melilite-type Be2Pr2GeO7 by TM (remark: not the ground state) → V/N 12 Å^3/atom; vs measured: volume = 11.87 Å³/atom (diffraction)
VFe2Ga (Fm-3m) by r²SCAN → a-axis length 5.663 Å; vs measured: a = 5.776 Å (L2_1)
orthorhombic KAu3Sn3 (100) surface (Pmmn, No. 59), 11.6 Å film by r²SCAN → surface energy per unit area 0.5 J/m2
orthorhombic K3Ag2F7 (Ccce, No. 68), point defect Vac_{F}× (site 2 of 3), 24-atom cell, from the pure elements by r²SCAN (remark: doubtful) → E_f 2.8 eV